First-principles data

Compound & Symmetry & Functional & Remark & E$_{form}$ [eV atom⁻¹] & observed \\
\hline
Li$_{4}$CuCoO$_{4}$ & #10 & revPBE & doubtful: it includes the strain energy of another functional's geometry & -1.22 & - \\
CuInS2 & P63/mmc & SevenNet-l3i5 (machine-learned potential) & - & -0.39 & CuInS2 (I-42d): formation enthalpy = -222 kJ/mol, or -0.574 eV per atom (give or take 0.034, from 902 to 1,110 K, by Knudsen-cell mass spectrometry) \\
LiPO$_{2}$ & #166 & MACE-MPA-0 (machine-learned potential) & - & -1.13 & - \\
PbHg$_{4}$SeTe$_{4}$ & #160 & PBEsol & - & -0.12 & - \\
BaTa3O6 & R3m & PBE & - & -2.18 & - \\
GaAl2As2Sb & P3m1 & LDA & - & -0.27 & - \\
Ti$_{4}$ZnGaC$_{2}$ & #187 & PBEsol & - & -0.70 & - \\
In$_{5}$ScN$_{6}$ & #157 & PET-OMat-S+D3(BJ) (machine-learned potential) & - & -0.33 & - \\
MoVS$_{2}$Te$_{2}$ & #187 & PBE+D3(BJ) & - & -0.59 & - \\
In4Ga3As7 & R3m & PET-OMat-S (machine-learned potential) & - & -0.25 & - \\
Pd$_{4}$Ni$_{2}$Si$_{3}$ & #38 & PBEsol & - & -0.71 & - \\
Ga$_{8}$Se$_{5}$S$_{3}$ & #156 & PBE+D3(BJ) & - & -0.61 & - \\
Cd$_{7}$S$_{5}$Se$_{2}$ & #119 & PBEsol & - & -0.60 & - \\
GeO$_{2}$ & #87 & r²SCAN+D3(BJ) & doubtful: it includes the strain energy of another functional's geometry & -1.78 & GeO2 (phase not stated): formation enthalpy = -580 kJ/mol (298 K) \\
In$_{3}$As$_{2}$Sb & #10 & rev-vdW-DF2 & doubtful: it includes the strain energy of another functional's geometry & -0.01 & - \\
YAlGa$_{2}$N$_{4}$ & #8 & PET-OMAD-S (machine-learned potential) & - & -0.81 & - \\